DFT results

With HSE06@PBE, we obtain for the neutral selenium vacancy in antifluorite potassium selenide (Fm-3m, #225) (supercell of 24 atoms) a calculated max. energy gap near EF of 2.180 eV and a calculated E_gap (HOMO-LUMO) of 0.958 eV. With mBJ, we obtain for Lu1 O8 Ta2 Y1 (C2, #5) a calculated max. energy gap near EF of 5.329 eV and a calculated E_gap (HOMO-LUMO) of 5.329 eV. Calculations on ordered WSe0.5Te1.5 (P3m1, #156) with PBE0 yield a calculated max. energy gap near EF of 1.955 eV and a calculated E_gap (HOMO-LUMO) of 1.955 eV. Calculations on a selenium dopant on a bromine site in cesium tetrabromopalladate(II) (P4/mmm, #123) (1/16 substitution) with HSE06@PBE (remark: doubtful) yield a calculated max. energy gap near EF of 1.385 eV. Calculations on Lu1 Se2 Tl1 (R-3m, #166) with DFT-r2SCAN yield a calculated max. energy gap near EF of 1.287 eV and a calculated E_gap (HOMO-LUMO) of 1.287 eV. With DFT-PBE, we obtain for a zinc dopant on a gallium site in Al2 Ga1 In1 O6 (R3, #146) (1/4 substitution) a calculated max. energy gap near EF of 2.685 eV and a calculated E_gap (HOMO-LUMO) of 0.000 eV. Calculations on alpha-calcium pentafluoroaluminate (C2/c, #15) with r²SCAN0 yield a calculated max. energy gap near EF of 10.61 eV and a calculated E_gap (HOMO-LUMO) of 10.61 eV. With PBE+D3(BJ), we obtain for InAl3O6 (R3) a calculated max. energy gap near EF of 3.814 eV and a calculated E_gap (HOMO-LUMO) of 3.814 eV. With HSE06+D4, we obtain for Cd1 Hg1 S1 Se1 (Pmm2, #25) a calculated max. energy gap near EF of 0.900 eV and a calculated E_gap (HOMO-LUMO) of 0.900 eV. Calculations on a silver dopant on a manganese site in galaxite (manganese aluminate) (1/8 substitution) with AM05 (remark: doubtful: the moment doesn't fit the electron count, so bands are partly filled on this k-mesh) yield a calculated max. energy gap near EF of 2.396 eV and a calculated E_gap (HOMO-LUMO) of 0.000 eV. With AM05, we obtain for lithium aluminate (P41212, #92) a calculated max. energy gap near EF of 4.627 eV and a calculated E_gap (HOMO-LUMO) of 4.627 eV. With HSE03, we obtain for Bi substituting for Ge in GeSiO4 (Cmmm) (1 in 4) (remark: doubtful) a calculated max. energy gap near EF of 1.694 eV, a total spin magnetic moment of the cell of 0.000 μ_B and a largest on-site spin moment of 0.000 μ_B. With HSEsol, we obtain for an arsenic dopant on a selenium site in Mg2 S3 Se1 Zn2 (P3m1, #156) (1/4 substitution) a calculated max. energy gap near EF of 2.158 eV and a calculated E_gap (HOMO-LUMO) of 0.000 eV. Calculations on wurtzite cadmium sulfide (P63mc, #186) with DFT-PBE yield a calculated max. energy gap near EF of 1.105 eV and a calculated E_gap (HOMO-LUMO) of 1.105 eV. In experiments on it, the band gap is 2.42 eV (bulk). Calculations on Cd substituting for Sb (next to 6 Se) in GeSb2Se2Te2 (R3m) (1 in 8) with rev-vdW-DF2 yield a calculated max. energy gap near EF of 0.223 eV and a calculated E_gap (HOMO-LUMO) of 0.000 eV. With WC, we obtain for Ge substituting for Sn in rutile SnO2 (P42/mnm) (1 in 8) a calculated max. energy gap near EF of 0.939 eV and a calculated E_gap (HOMO-LUMO) of 0.939 eV. When undoped SnO2 (rutile, P42/mnm) is measured, the band gap is 3.7 eV. Calculations on ordered Na0.25Li0.75C (Pmm2, #25) with r²SCAN+D3(BJ) yield a calculated max. energy gap near EF of 3.637 eV and a calculated E_gap (HOMO-LUMO) of 3.637 eV. Calculations on Al5 As3 Ga1 N1 P2 (Cm, #8) with HSE06@PBE yield a calculated max. energy gap near EF of 0.686 eV and a calculated E_gap (HOMO-LUMO) of 0.686 eV. With DFT-HSE06, we obtain for β′-molybdenum trioxide a calculated max. energy gap near EF of 2.479 eV and a calculated E_gap (HOMO-LUMO) of 2.479 eV. Experiment gives MoO3 (orthorhombic alpha-MoO3, Pnma) a band gap of 3.2 eV. With DFT-PBE, we obtain for As1 B2 Ga1 Sb2 (Cm, #8) a calculated max. energy gap near EF of 0.496 eV and a calculated E_gap (HOMO-LUMO) of 0.496 eV. With DFT (LDA), we obtain for a phosphorus dopant on a tellurium site in cadmium telluride (1/16 substitution) a calculated max. energy gap near EF of 0.758 eV and a calculated E_gap (HOMO-LUMO) of 0.000 eV. In experiments on undoped CdTe (F-43m), the band gap is 1.5 eV (bulk). Calculations on the neutral phosphorus vacancy (site 3 of 4) in Al2 In1 P3 (Pmm2, #25) (supercell of 24 atoms) with DFT-PBE yield a calculated max. energy gap near EF of 0.515 eV and a calculated E_gap (HOMO-LUMO) of 0.000 eV. Calculations on a 2D slab of Bi2 In1 Sb1 Te6 with HSE06@PBE yield a calculated max. energy gap near EF of 0.644 eV and a calculated E_gap (HOMO-LUMO) of 0.644 eV. Calculations on neutral tungsten on the molybdenum site (next to 3 Se and 3 Te) in Mo3 Se4 Te4 W1 (Imm2, #44) (supercell of 24 atoms) with DFT-PBE yield a calculated max. energy gap near EF of 0.790 eV and a calculated E_gap (HOMO-LUMO) of 0.790 eV. With HSE06@PBE, we obtain for the neutral oxygen vacancy (4-fold site) in ferroelectric orthorhombic zirconia (supercell of 24 atoms) a calculated max. energy gap near EF of 3.305 eV and a calculated E_gap (HOMO-LUMO) of 1.961 eV. When ZrO2 (phase not stated) is measured, the band gap is 5.8 eV (gate oxide). Calculations on the neutral magnesium vacancy (site 1 of 2) in Mg6 S1 Se1 Te4 (C2/m, #12) (supercell of 36 atoms) with DFT-PBEsol yield a calculated max. energy gap near EF of 0.555 eV and a calculated E_gap (HOMO-LUMO) of 0.000 eV. With HSE06@PBE, we obtain for Ag1 K2 Li1 S2 (P-4m2, #115) a calculated max. energy gap near EF of 2.443 eV and a calculated E_gap (HOMO-LUMO) of 2.443 eV. Calculations on Ge1 N4 Si2 (Pm, #6) with PBE0@PBE yield a calculated max. energy gap near EF of 5.782 eV and a calculated E_gap (HOMO-LUMO) of 5.782 eV. Calculations on Hf2ZrSnO8 (Pmmm) with DFT-PBEsol yield a calculated max. energy gap near EF of 2.374 eV and a calculated E_gap (HOMO-LUMO) of 2.374 eV. With DFT-PBE, we obtain for a neutral O vacancy (next to 1 Ti and 2 Zr) in ZrTiO4 (P2/c) (36-atom cell) a calculated max. energy gap near EF of 2.615 eV and a calculated E_gap (HOMO-LUMO) of 0.000 eV. In the lab, undoped ZrTiO4 (alloy, Pbcn) shows a band gap of 3.65 eV (diffuse reflectance at room temperature). With DFT-r2SCAN, we obtain for a neutral Si-on-P antisite in chalcopyrite MgSiP2 (I-42d) (32-atom cell) (remark: doubtful) a calculated max. energy gap near EF of 0.795 eV. Measurements on undoped MgSiP2 (chalcopyrite, I-42d) find a band gap of 2.34 eV (UV-vis-NIR transmittance). With DFT-PBEsol, we obtain for the neutral zinc vacancy (site 5 of 6) in S2 Se1 Zn3 (Cm, #8) (supercell of 36 atoms) (remark: doubtful: the moment doesn't fit the electron count, so bands are partly filled on this k-mesh) a calculated max. energy gap near EF of 1.414 eV and a calculated E_gap (HOMO-LUMO) of 0.000 eV.